Computed values

At the TASK level, zincblende MgTe (under uniaxial strain of -2% in the [110] direction) shows a computed Eg (direct) of 4.713 eV. Experimentally, unstrained MgTe (F-43m) has a band gap of 3.5 eV (quoted in the Experimental column of Table 1).
At the DFT-HSE06 level, tetragonal PtS (under biaxial strain of -2.4% in the (110) plane, other dimensions fixed) (remark: without LO-TO splitting) shows a top zone-centre optical mode of 524 cm⁻¹.
At the rVV10 level, ordered MoS₁.₂₅Se₀.₇₅ (space group Cm, monoclinic) shows a V/N of 19.6 A^3/atom.
According to WC, Au₄Ti (space group I4/m, tetragonal) has a DOS within ~0.2 eV of EF of 0.699 states/eV per atom.
At the DFT-HSE06 level, Pt₃Ru₆Nb₂Ta (space group C2/m, monoclinic) shows a V/N of 14.5 A^3/atom.
At the WC level, NaC₂N₂Br (space group C2/m, monoclinic) shows a V/N of 18.7 A^3/atom.
At the optB88-vdW level, PtIrW₂ (space group Cmmm, orthorhombic) (remark: doubtful) shows a mean Fermi velocity ⟨vF⟩ of 4.546 10⁵ m/s.
According to DFT-HSE06, CdMg₂O₃ (space group P3̄m1, trigonal) (biaxially strained by +1.6% in the (101̄0) plane) has a computed energy band gap of 3.26 eV.
At the PET-OMAD-S (machine-learned potential) level, Li₃PS₄ (space group I4̄2m, tetragonal) shows a V/N of 19.1 A^3/atom.
According to PET-OMat-S (machine-learned potential), RbBrF₆ (space group R3̄m, rhombohedral) (biaxially strained by +1.5% in the (101̄0) plane) (remark: without LO-TO splitting) has a top zone-centre optical mode of 536 cm⁻¹. In the lab, unstrained RbBrF6 (R-3) shows a highest zone-centre phonon of 564 cm⁻¹ (powder, Raman spectroscopy at room temperature).
At the DFT-HSE06 level, MnTi₃Mo₂ (space group R3̄m, rhombohedral) shows a ΔEf of 0.37 eV per atom.
According to PBEsol+DMFT, PtMn₃As (space group P4̄m2, tetragonal) has a maximum long-time d-shell magnetic moment in the paramagnetic phase of 3.605 Bohr magnetons and a largest unscreened (instantaneous) d-shell local moment of 3.761 Bohr magnetons.
At the HSEsol level, α-GaTe (under uniaxial strain of +1.5% in the [010] direction) shows a computed Eg (direct) of 1.487 eV. Measurements on unstrained GaTe (layered, C2/m) find a band gap of 1.8 eV (0 K).
According to DFT-r2SCAN, PbZnAg₂Te₄ (space group I4̄2m, tetragonal) (3 GPa) has a DOS within ~0.2 eV of EF of 0.250 states/eV per atom.
According to DFT-PBEsol, Co5Al4Ge (space group P4/mmm) has a lowest zone-centre optic mode frequency (negative when imaginary) of 91.24 cm⁻¹.
According to TASK, ordered Na₀.₅Li₀.₅AuPbTe₂ (space group P2, monoclinic) (-3% strain along [100], no Poisson relaxation) has a computed energy band gap of 1.59 eV.